DFT-LDA predicts that MnPd5As in P4/mmm (spins up-up-down) has a net magnetization of 0.20 μB/atom. DFT (PBEsol) predicts that IrPt4Ag3 in P3m1 (+0.5% biaxial strain in the (0001) plane) (remark: doubtful) has a net magnetization of 0.03 μB/atom. LAK gives the titanium molybdenum rhenium selenide TiMoReSe6 in No. 156 a net magnetization of 0.11 μB/atom. HSE06 hybrid DFT predicts that the rubidium manganese fluoride Rb2MnF5 in No. 123 has a net magnetization of 0.50 μB/atom. DFT (PBEsol) gives ordered CoGe0.5Si0.5 in No. 51 (lattice parameters set to Pt2GeSi values) a net magnetization of 0.35 μB/atom. HSE06 hybrid DFT predicts that the lithium cobalt chromium oxide Li2CoCrO4 in No. 12 (uniaxial [001] strain of +1%) has a net magnetization of 0.00 μB/atom. r2SCAN meta-GGA gives PtPd3Ni4 intermetallic in No. 139 a net magnetization of 0.60 μB/atom. DFT-LDA gives the magnesium cobalt zinc oxide MgCoZn2O6 in No. 146 (at a pressure of 5 GPa) a net magnetization of 0.30 μB/atom. DFT-LDA gives MnIr3 intermetallic in No. 139 (uud state) a net magnetization of 0.11 μB/atom. PBEsol+SOC predicts that Fe7Co2Al3 in Immm (Immm order with 67% unlike pairs) has a net magnetization of 1.37 μB/atom. DFT (PBEsol) gives the lead iron niobium oxide Pb2FeNbO6 in No. 225 (uniaxial [110] strain of +0.8%) (remark: not the ground state) a net magnetization of 0.48 μB/atom. HSE06 hybrid DFT predicts that gadolinium vanadate in No. 141 (+1.5% (100) biaxial strain, out-of-plane dimension fixed) has a net magnetization of 1.17 μB/atom. rVV10 gives TaNbVWTe8 in No. 8 a net magnetization of 0.14 μB/atom. DFT (PBEsol) predicts that Co3Ni intermetallic in No. 187 (at a pressure of 16 GPa) has a net magnetization of 1.32 μB/atom. vdW-DF-cx predicts that RhCo intermetallic in No. 166 has a net magnetization of 1.00 μB/atom. DFT (PBEsol) predicts that Cr2Pd3Pt3 intermetallic in No. 69 (remark: not the ground state) has a net magnetization of 0.00 μB/atom. DFT-LDA gives the iron platinum nickel silicide FePtNi2Si5 in No. 44 a net magnetization of 0.00 μB/atom. optPBE-vdW predicts that Ca2CrSbO6 in No. 12 (parallel spin configuration) has a net magnetization of 0.30 μB/atom. Measurements on Ca2CrSbO6 (P21/c) find a saturation moment per atom of 0.236 μB (powder, 5 K, magnetometry). optB86b-vdW predicts that MoCo7 intermetallic in No. 187 has a net magnetization of 0.84 μB/atom. rev-vdW-DF2 gives FeGe6Se3Te4 in R3m a net magnetization of 0.27 μB/atom. r2SCAN meta-GGA predicts that NpPd5Al2 intermetallic in No. 139 (remark: not the ground state) has a net magnetization of 0.45 μB/atom. r2SCAN meta-GGA gives Hf3FeRh2 intermetallic in No. 123 ((001) in-plane biaxial strain of -1.2%) (remark: doubtful) a net magnetization of 0.21 μB/atom. DFT (PBEsol) gives the chromium molybdenum nitride CrMoN2 in No. 123 a net magnetization of 0.46 μB/atom. r2SCAN meta-GGA gives CoNi3Cu4 intermetallic in No. 35 a net magnetization of 0.44 μB/atom. r2SCAN meta-GGA predicts that Na2MnSiSe4 in No. 81 (remark: doubtful: it relaxed to a cell whose proportions differ from the given one's by over 8%) has a net magnetization of 0.00 μB/atom. HSE06 hybrid DFT predicts that the zirconium niobium vanadium nitride ZrNb2VN4 in No. 10 (ferromagnetic (010) sheets with alternating magnetization) has a net magnetization of 0.00 μB/atom. DFT-LDA predicts that the lithium manganese chloride Li2MnCl4 in No. 121 ((001) in-plane biaxial strain of +1.6%) has a net magnetization of 0.71 μB/atom. DFT (PBEsol) predicts that cerium sesquioxide in No. 164 ((11-20) in-plane biaxial strain of -4.5%) has a net magnetization of 0.40 μB/atom. r2SCAN meta-GGA predicts that Fe2Co3Ge in P-3m1 has a net magnetization of 1.81 μB/atom. HSE06 hybrid DFT predicts that MnS2 in R-3m has a net magnetization of 1.00 μB/atom. DFT-LDA gives the cobalt nickel chloride CoNiCl6 in No. 162 (uniaxial [0001] strain of +1%) a net magnetization of 0.13 μB/atom. HSE06 hybrid DFT predicts that the cobalt oxide Co2O in No. 58 (lattice parameters set to Co2N values) has a net magnetization of 1.35 μB/atom.